Calculated properties

Compound; Space group; Case; Theory; Remark; Result; lab value
Fe2Co2Ni; C2/m; -; MEAM (force field); -; lowest optical phonon frequency at Γ (imaginary shown as negative) 117.8 cm-1; -
cuprite-type silver(I) oxide; -; -; DFT (PBE); -; formation energy -0.1 eV/atom; formation enthalpy -31 kJ/mol (298 K, Kubaschewski thermochemical tables)
LiBiO3; R-3c; -; DFT-LDA; doubtful: it includes the strain energy of another functional's geometry; formation energy -1.5 eV/atom; -
α-LiGaO2; R-3m; (11-20) surface, 5.8 Å film; DFT (PBE); -; IP 6.0 eV; -
GeSi2N4; P2_1/m; -; MACE-MPA-0+D3(BJ) (machine-learned potential); -; average volume per atom 11 Å^3/atom; -
Ca2I3Br; C2/m; -; DFT (PBEsol); -; average electron effective mass 0.65 m₀; -
ordered Si1.5Ge0.5C; Imm2; -; DFT (PBEsol); -; "a-axis length 3.130 angstrom; b-axis lattice constant 10.28 angstrom; lattice parameter c 4.853 angstrom; ρ 3.849 g/cm3; mean NN distance 1.987 angstrom; smallest interatomic separation 1.907 angstrom"; -
Ca4In2N; I4_1/amd; -; DFT (r2SCAN); -; density of states N(E) averaged over approximately EF ± 0.4 eV 0.271 states/eV per atom; -
dinickel boride; I4/mcm; (101) surface plane, film 4.8 angstroms in thickness; DFT (PBEsol); -; density of states N(E) averaged over approximately EF ± 0.2 eV 0.514 states/eV per atom; -
VMoN2; P-3m1; (10-10) surface plane, film 7.2 angstroms in thickness; DFT (PBEsol); -; density of states N(E) averaged over approximately EF ± 0.2 eV 0.636 states/eV per atom; -
Pb2Ge2TeSe3; Cm; -; DFT (PBE); -; average electron effective mass 0.29 m₀; -
Na3Ag2Cl5; C2/m; -; DFT (PBE); -; "a-axis length 6.987 angstrom; b-axis lattice constant 4.034 angstrom; lattice parameter c 16.26 angstrom"; -
Ti4Pt3NiSi8; Pm; neutral Ti vacancy (next to 2 Pt and 6 Si), 32-atom cell; DFT (PBE); -; density of states N(E) averaged over approximately EF ± 0.4 eV 0.585 states/eV per atom; -
rhombohedral aluminum carbide; -; -; DFT-LDA; -; calculated smallest valence-to-conduction band gap at the same k-point 1.984 eV; -
BiTaS4; Cm; neutral Bi vacancy, periodic cell with 36 atoms; optB88-vdW; -; density of states N(E) averaged over approximately EF ± 0.4 eV 0.262 states/eV per atom; -
Mg3Sn; P63/mmc; -; r2SCAN+SOC; -; density of states N(E) averaged over approximately EF ± 0.2 eV 0.418 states/eV per atom; -
CuGaSiO4; Cc; Mn on the Cu site, sublattice concentration 1/6; vdW-DF-cx; doubtful: it includes the strain energy of another functional's geometry; substitutional energy -0.9 eV; -
MgY2Ge2; P4/mbm; neutral Mg vacancy, 30-atom supercell, elemental reference states; DFT (PBE); doubtful: it includes the strain energy of another functional's geometry; ΔEf 1.7 eV; -
δ′-niobium nitride; P6_3/mmc; neutral Nb vacancy, periodic cell with 36 atoms; DFT (PBEsol); -; "average nearest-neighbor outward relaxation at the defect site 0.087 angstrom; largest displacement magnitude among host-lattice atoms 0.105 angstrom"; -
wurtzite CuCl; P63mc; -; PET-OMAD-S (machine-learned potential); -; average volume per atom 18 Å^3/atom; volume 21.25 Å³/atom (diffraction)
Sn2FeTaO6; Fm-3m; -; MACE-MPA-0 (machine-learned potential); not the ground state; average volume per atom 13 Å^3/atom; -
PdCrSb2; -; (10-10) film, about 7 Å thick; DFT (PBEsol); -; magnetization M 0.8 Bohr magnetons per atom; -
ordered Sc0.5Al0.25Ga0.25N; Cm; -; DFT (PBEsol); -; reciprocal of the direction-averaged inverse hole effective mass 0.420 m₀; -
ordered Hf0.5Zr0.5S1.5Se0.5; P3m1; -; DFT (PBE); -; "calculated widest band gap in the vicinity of the Fermi level 0.427 eV; calculated energy gap between occupied and unoccupied states 0.427 eV"; -
Pb5SeTe4; C2/m; (100) surface, 6.6 Å film; PET-MAD-S 1.6 (machine-learned potential); -; surface energy σ 0.4 J/m²; -
B2NP; P3m1; (11-20) surface, 8.6 Å film; HSE06@PBE; -; E_vac − E_CBM 3.4 eV; -
NbNi3; Pmmn; Ta on the Nb site, sublattice concentration 1/8; MACE-MPA-0 (machine-learned potential); -; substitutional energy -0.3 eV; -
Zn3Pb; Pm-3m; -; DFT (r2SCAN); -; calculated electronic band gap 0.0 eV; -
α-aluminium fluoride; -; -; revPBE+D3(BJ); -; average volume per atom 11 Å^3/atom; volume 10.90 Å³/atom (diffraction)
ordered CsCl0.5Br0.5; R-3m; I on the Br site, sublattice concentration 1/7; DFT (r2SCAN); doubtful: it includes the strain energy of another functional's geometry; substitutional energy 0.5 eV; -
Sn3SSe3Te2; -; nanosheet; DFT (r2SCAN); -; "a-axis length 3.920 angstrom; b-axis lattice constant 20.26 angstrom; thickness between the outermost atoms 3.382 angstrom"; -
NiCoS2; P-3m1; (10-10) surface plane, film 11.6 angstroms in thickness; DFT (PBE); -; density of states N(E) averaged over approximately EF ± 0.2 eV 0.838 states/eV per atom; -